Na2WO4 (sodium tungstate) (#227), uniaxially strained by -4.5% along [111], zero transverse strain
functional: PBE
calculated lowest direct bandgap: 5.203 eV

InGa2ScN4 (indium gallium scandium nitride) (#111)
functional: LDA
calculated lowest direct bandgap: 1.955 eV

Ga2AlP3 (gallium aluminum phosphide) (#156)
functional: HSE06@PBE
calculated lowest direct bandgap: 2.392 eV

cinnabar-type mercury selenide, constrained to the HgS lattice
functional: HSE06
calculated lowest direct bandgap: 1.093 eV
experiment: unstrained HgSe (F-43m): band gap = 0.0 eV (zero-gap material)

antiperovskite Na3OCl, (001) biaxial strain, ε = -1%
functional: PBE
calculated lowest direct bandgap: 2.384 eV

2H-CuAlO2 (P63/mmc), +2.4% biaxial strain in the (0001) plane, other dimensions held
functional: GW (G0W0 from PBE)
calculated lowest direct bandgap: 3.194 eV

polar orthorhombic hafnium oxide (#29), (001)-plane biaxial strain: +1.5%, cell clamped out of plane
functional: PBEsol
calculated lowest direct bandgap: 4.462 eV
experiment: unstrained HfO2 (monoclinic, P21/c): smallest direct gap = 5.61 eV (powder, 300 K, diffuse reflectance)

zinc-blende GaAs (F-43m)
functional: HSEsol
calculated lowest direct bandgap: 1.324 eV
experiment: band gap = 1.4 eV (zincblende)